DFT results

Compound & Symmetry & System & experiment & Method & Remark & Result \\
\hline
TaZrS$_{4}$ & No. 10 & neutral S-site vacancy (V$_{\mathrm{S}}$) (next to 1 Ta and 2 Zr), 24-atom supercell, referenced to the pure elements & - & DFT (LDA) & doubtful: it includes the strain energy of another functional's geometry & formation energy 3.4 eV \\
ordered Sn$_{0.5}$Si$_{0.25}$Ge$_{0.25}$O$_{2}$ & No. 47 & - & - & SevenNet-0+D3(BJ) (machine-learned potential) & - & shear modulus (Hill average) 103.1 GPa; Young's modulus (Hill average) 266.6 GPa; highest zone-centre vibration of the computed cell 866.5 cm⁻¹; Poisson's ratio (Hill average) 0.293; longitudinal speed of sound in a polycrystal 7.623 km/s; transverse speed of sound in a polycrystal 4.125 km/s \\
PtPdSi$_{2}$ & No. 26 & - & - & DFT-r2SCAN & - & density of states within about 0.4 eV of the Fermi level 0.238 states/eV per atom \\
ordered Ga$_{0.5}$Al$_{0.5}$As & No. 156 & (11$\bar{2}$0)-oriented surface, 4.0 Å thick & - & DFT-PBEsol & - & ionization energy 5.7 eV \\
GdYGe$_{2}$ & No. 38 & (010)-oriented surface, 4.3 Å thick & - & DFT-r2SCAN & - & surface energy 1.7 J/m² \\
BInP2 & P-4m2 & substitutional Zn impurity at the B site, 1 out of 8 & - & PET-OMat-S+D3(BJ) (machine-learned potential) & - & substitution energy -1.4 eV \\
Fe$_{3}$Cu$_{3}$Al$_{2}$ & No. 166 & - & - & EAM (force field) & - & shear modulus (Hill average) 50.56 GPa; Young's modulus (Hill average) 134.2 GPa; elastic constant C11 217.2 GPa; elastic constant C12 96.30 GPa; elastic constant C13 76.32 GPa; elastic constant C33 228.2 GPa \\
K4ZnP2 & R-3m & - & a = 5.664 Å (single crystal, single-crystal X-ray diffraction) & DFT-PBE & - & lattice constant a 5.674 Å; lattice constant c 26.30 Å; density 1.927 g/cm³; mean distance to the nearest neighbour 2.850 Å; shortest distance between two atoms 2.222 Å \\